Computed values

Crystal & Symmetry & System & Theory & Remark & Result & measured \\
\hline
monoclinic TiAs2Te6 & C2/m & - & r2SCAN+rVV10 & - & avg. Im ε_inter for λ from 800 to 2500 nm 30 & - \\
monoclinic VKRbSeS2 & C2/m & - & r2SCAN+rVV10 & - & CBM effective mass 2.70 m₀ & - \\
hexagonal ScP & P6_3/mmc & - & r²SCAN & - & 3d orbital population per Sc atom (occupied states) 1.7; 3p orbital population per P atom (occupied states) 4.1; occupied P 3p band center relative to the Fermi level -2.57 eV & - \\
monoclinic RuTiCa2O6 & P2_1/c & Mössbauer hyperfine parameters of 99Ru & r²SCAN & - & isomeric shift of ruthenium referred to Ru metal -0.23 mm/s; Ru Mössbauer quadrupole coupling constant e²qQ -0.20 mm/s; electric field gradient (EFG) Vzz at ruthenium nuclei -2.58 ×10²¹ V/m²; Ru-site field-gradient asymmetry parameter 0.26 & - \\
monoclinic C4H10CuN12 & P2_1/c & - & HSE06 & - & largest magnitude of the magnetisation integrated over one Cu-centred atomic sphere 0.71 μB & - \\
orthorhombic Sn5Ga3 & Cmmm & - & r²SCAN & - & 5p orbital population per Sn atom (occupied states) 2.2; occupied Sn 5p band center relative to the Fermi level -3.49 eV & - \\
orthorhombic Au3Mg5Sr2 & Cmc2_1 & - & r²SCAN & - & 5d orbital population per Au atom (occupied states) 9.8; occupied Au 5d band center relative to the Fermi level -4.95 eV & - \\
monoclinic Au2Ba3As4 & C2/m & - & r2SCAN+rVV10 & - & elastic tensor component C46 0.4 GPa & - \\
monoclinic PtLi4GeO6 & C2 & - & r²SCAN & - & hole effective mass along b 2.9 m₀; m*h (4° off [10−1]) 3.1 m₀; m*h (4° off [101]) 3.4 m₀ & - \\
PdPtAu & C2/m & - & r²SCAN & - & electric field gradient (EFG) Vzz at palladium nuclei -1.92 ×10²¹ V/m²; Pd-site field-gradient asymmetry parameter 0.41; unsigned quadrupole coupling constant (QCC) of Pd 30.7 MHz; highest Pd NQR frequency 8.92 MHz & - \\
triclinic MnZnP2O7 & P-1 & - & r2SCAN+U & - & electron DOS mass mde 0.46 m₀; Nc at 300 K 8e+18 cm^-3; energy separation to the next conduction band of the same spin 1.05 eV; hole effective mass 16 m₀; DOS effective mass m*_DOS (holes) 13 m₀; effective valence band density of states (300 K) 1.2e+21 cm^-3 & - \\
hexagonal Sc2SbTe & P6_3/mmc & - & r2SCAN+rVV10 & - & Fermi-level DOS projected onto Sc 3d orbitals (per eV per Sc atom) 1.09; Fermi-level DOS projected onto Sb 5s orbitals (per eV per Sb atom) 0.002; Fermi-level DOS projected onto Sb 5p orbitals (per eV per Sb atom) 0.052; Fermi-level DOS projected onto Te 5s orbitals (per eV per Te atom) 0.002; Fermi-level DOS projected onto Te 5p orbitals (per eV per Te atom) 0.055 & - \\
tetragonal Cu4HfSi2 & P4_2/mnm & - & r²SCAN & - & formation energy -0.3 eV per atom & - \\
tetragonal ZnNa2Ge2Se6 & I4/mcm & - & r2SCAN+rVV10 & - & atomic volume 26 Å³/atom & volume = 25.62 Å³/atom (293 K, diffraction) \\
tetragonal CuIr2Ta & I4/mmm & - & r²SCAN & - & D(EF) 0.47 per eV per atom & - \\
Rb2FeO4 & Pnma & - & HSE06 & - & calculated band-gap energy 3.6 eV & - \\
tetragonal BeKAsO4 & I-4 & - & r²SCAN & - & E_hull 14 meV per atom; E_coh 4.78 eV per atom; ρ_calc 3.19 g/cm3 & - \\
triclinic C18H10ClN3O3 & P-1 & - & r2SCAN+rVV10 shifted to the HSE06 gap & - & threshold energy for direct absorption of 1 per micrometer 3.68 eV; calculated energy difference ΔE (absorption onset minus band gap) 0.05 eV; threshold energy for direct absorption of 10 per micrometer 4.75 eV; α_dir(589 nm) 0.00 per μm; ideal PCE at 0.5 μm absorber thickness (direct transitions only) 0.6 % & - \\
Rb3PuF6 & C2 & - & r2SCAN+U & - & fully spin-polarised energy range at the top of the valence band 4.39 eV; energy separation between the spin-up and spin-down conduction band minima 0.17 eV & - \\
Ba3ZnOs2O9 & P63/mmc & - & r²SCAN & - & average Bader charge of Ba 1.62 e; average Bader charge of Zn 1.44 e; average Bader charge of Os 2.18 e; average Bader charge of O -1.18 e & - \\
rhombohedral Rb3B12H12At & R-3m & - & r²SCAN & - & minimum B–H interatomic distance 1.20 Å; minimum Rb–H interatomic distance 3.06 Å; minimum H–At interatomic distance 3.51 Å & - \\
AlB2-type HoB2 & - & - & r²SCAN & - & average Bader charge of Ho 1.55 e; average Bader charge of B -0.77 e & - \\
GeS2 & I-42d & - & r²SCAN & - & average Bader volume per Ge atom 13.0 Å^3; average Bader volume per S atom 29.8 Å^3 & - \\
monoclinic CaSr3Ba4 & C2/m & - & r²SCAN & - & formation energy 0.0 eV per atom & - \\
cubic InRhFeZr & F-43m & - & r²SCAN & - & formation energy -0.4 eV per atom & - \\
rhombohedral AgTlLi2Cl6 & R3 & - & r²SCAN & - & electric field gradient (EFG) Vzz at thallium nuclei 1.65 ×10²¹ V/m²; Tl-site field-gradient asymmetry parameter 0.00; electric field gradient (EFG) Vzz at silver nuclei 2.01 ×10²¹ V/m²; Ag-site field-gradient asymmetry parameter 0.00 & - \\
tetragonal Al7GaLa2 & P-4m2 & - & r²SCAN & - & average Bader charge of La 1.36 e; average Bader charge of Ga -1.22 e; average Bader charge of Al -0.21 e & - \\
monoclinic InBiS2 & P2_1/m & - & r2SCAN+rVV10 & - & calculated min. direct gap 0.70 eV; calculated Eg (with SOC) 0.37 eV & - \\
rhombohedral Ba8P3NBr4 & R-3m & - & r2SCAN with spin–orbit coupling & - & valence-band spin splitting 0.00 meV; k-linear spin-splitting coefficient of the valence band 0.00 eV Å; spin-splitting energy ΔE (CB) 0.00 meV; spin-splitting coefficient α for conduction electrons 0.00 eV Å & - \\
tetragonal AgPdSrSb2 & I-4m2 & - & r2SCAN+rVV10 & - & C_abs/V of a small sphere in water (400–700 nm) 16 μm²/μm³; C_abs/V of a small sphere in water (700–1350 nm) 9.2 μm²/μm³ & - \\
tetragonal AuIr2Nb2 & P4/mbm & - & r²SCAN & metallic, and in good metals electrons carry most of the heat & Pugh ratio (K/G) 3.61; longitudinal sound velocity vL 4.56 km s⁻¹; shear wave velocity 2.05 km s⁻¹; mean acoustic wave velocity 2.31 km s⁻¹; ΘD 268 K; minimum lattice thermal conductivity 0.73 W/m-K & - \\
triclinic CuCd2P2O8 & P-1 & - & r2SCAN+U & - & average Bader charge of Cu 1.29 e; average Bader charge of Cd 1.44 e; average Bader charge of P 3.86 e; average Bader charge of O -1.49 e & - \\